DFT results

monoclinic RuAu2Se3 [#6] was studied in r2SCAN+rVV10, where its formation energy from the elements equals -0.23 eV/atom.

cubic Fe4LiN4 [#215] was studied in r²SCAN, where its formation energy from the elements equals -0.09 eV/atom.

orthorhombic ZrAl2O5 [#55] was studied in r²SCAN, where its formation energy from the elements equals -3.41 eV/atom.

tetragonal Al2Ru2FeMn [#123] was studied in r²SCAN, where its formation energy from the elements equals -0.37 eV/atom.

triclinic CdOI2 [#2] was studied in r2SCAN+rVV10, where its formation energy from the elements equals -0.68 eV/atom.

Within r²SCAN, cubic FeTi15C16 [#229] is found to have a formation energy from the elements of -0.86 eV/atom.

tetragonal LiBe4H21B4 [#82] was studied in r²SCAN, where its formation energy from the elements equals -0.12 eV/atom.

Within r2SCAN+U, Mg3NiO4 [Pm-3m] is found to have a formation energy from the elements of -2.61 eV/atom.

Tl3HSe2O8 [C2/m] was studied in r²SCAN, where its formation energy from the elements equals -0.88 eV/atom.

marcasite-type nickel diselenide was studied in r2SCAN+rVV10, where its formation energy from the elements equals -0.34 eV/atom. Experimentally, NiSe2 (Pa-3) has a formation enthalpy of -108.9 kJ/mol (298 K, quoted from Gmelin's Handbook of Inorganic Chemistry).

Within r²SCAN, orthorhombic Mg2CaTe3 [#36] is found to have a formation energy from the elements of -1.25 eV/atom.

trigonal Al3BiO6 [#147] was studied in r2SCAN+rVV10, where its formation energy from the elements equals -2.80 eV/atom.

monoclinic CaBa4Ge [#11] was studied in r²SCAN, where its formation energy from the elements equals -0.30 eV/atom.

monoclinic RhYLa2O6 [#4] was studied in r²SCAN, where its formation energy from the elements equals -3.05 eV/atom.

Within r²SCAN, orthorhombic Ga2Ca2Te5 [#61] (non-spin-polarized) is found to have a formation energy from the elements of -1.01 eV/atom.

tetragonal WNbSrO6 [#123] was studied in r²SCAN, where its formation energy from the elements equals -2.85 eV/atom.

Within r²SCAN, tetragonal Al9P [#83] is found to have a formation energy from the elements of 0.06 eV/atom.

monoclinic VAu2Sb [#11] was studied in r2SCAN+rVV10, where its formation energy from the elements equals -0.05 eV/atom.

Within r2SCAN+U, monoclinic Ge2MoO6 [#15] is found to have a formation energy from the elements of -1.85 eV/atom.

tetragonal TiAl2La2SrO9 [#139] was studied in HSE06, where its formation energy from the elements equals -3.38 eV/atom.

Within r²SCAN, hexagonal Ga2Hf2N [#194] is found to have a formation energy from the elements of -0.72 eV/atom.

Within r2SCAN+rVV10, monoclinic SnInBSe5 [#12] is found to have a formation energy from the elements of -0.37 eV/atom.

Within r2SCAN+rVV10, tetragonal NiZnLa2S5 [#139] is found to have a formation energy from the elements of -1.50 eV/atom.

hexagonal ZnBaGe [#194] was studied in r²SCAN, where its formation energy from the elements equals -0.60 eV/atom.